Computed values

| crystal | symmetry | measured | method | band gap Eg including spin-orbit coupling (r2SCAN) [eV] |
|---|---|---|---|---|
| ScRbSiSe4 | P2_1/m | - | r2SCAN with spin–orbit coupling | 1.69 |
| BaSr2WO6 (barium strontium tungsten oxide) | P2_1/c | - | r2SCAN with spin–orbit coupling | 3.30 |
| KSr3BiO6 (potassium strontium bismuth oxide) | R-3c | - | r2SCAN with spin–orbit coupling | 2.25 |
| C14H14Br2N4Pb | P2/c | - | r2SCAN with spin–orbit coupling | 2.15 |
| Li4Ca3Sn2N6 (lithium calcium tin nitride) | C2/m | - | r2SCAN with spin–orbit coupling | 1.82 |
| LaZnF5 | C2/c | - | r2SCAN with spin–orbit coupling | 5.87 |
| NaPb2LaS4 (sodium lead lanthanum sulfide) | I4/mmm | - | r2SCAN with spin–orbit coupling | 0.44 |
| zavaritskite (BiOF) | - | optical gap = 3.67 eV (from a Tauc plot for an indirect gap, at an unstated temperature, by diffuse reflectance, on a powder) | r2SCAN with spin–orbit coupling | 2.59 |
| Rb2AuHF6 | I4/mmm | - | r2SCAN with spin–orbit coupling | 2.54 |
| Hg4SiS6 | Cc | - | r2SCAN with spin–orbit coupling | 0.70 |
| Sr3BiP (strontium bismuth phosphide) | P2_1/c | - | r2SCAN with spin–orbit coupling | 0.61 |
| Ag3PO4 | Pmn2_1 | - | r2SCAN with spin–orbit coupling | 0.65 |
| ordered Rb0.5Li0.5Cl | Cmcm | - | r2SCAN with spin–orbit coupling | 5.95 |
| BaMgBe2(BO3)2F2 | P-3c1 | - | r2SCAN with spin–orbit coupling | 7.17 |
| Cs2CeCu2Se4 (cesium cerium copper selenide) | C2/m | - | r2SCAN with spin–orbit coupling | 0.16 |
| Ag4InF7 (silver indium fluoride) | P-1 | - | r2SCAN with spin–orbit coupling | 0.67 |
| AuInZrTe3 (gold indium zirconium telluride) | P2_1/m | - | r2SCAN with spin–orbit coupling | 0.07 |
| Bi2Ge2Se5 | P-3m1 | - | r2SCAN with spin–orbit coupling | 0.25 |
| C11H11ClN2O6S | P-1 | - | r2SCAN with spin–orbit coupling | 3.46 |
| Rb8As2Se | Immm | - | r2SCAN with spin–orbit coupling | 0.62 |
| FrRb2H3 (francium rubidium hydride) | P-3m1 | - | r2SCAN with spin–orbit coupling | 2.69 |
| CdPtF6 | P-31c | - | r2SCAN with spin–orbit coupling | 2.56 |
| Cs2LaInBr6 | P21/c | - | r2SCAN with spin–orbit coupling | 3.05 |
| Na3AsS4 | P-42_1c | - | r2SCAN with spin–orbit coupling | 1.95 |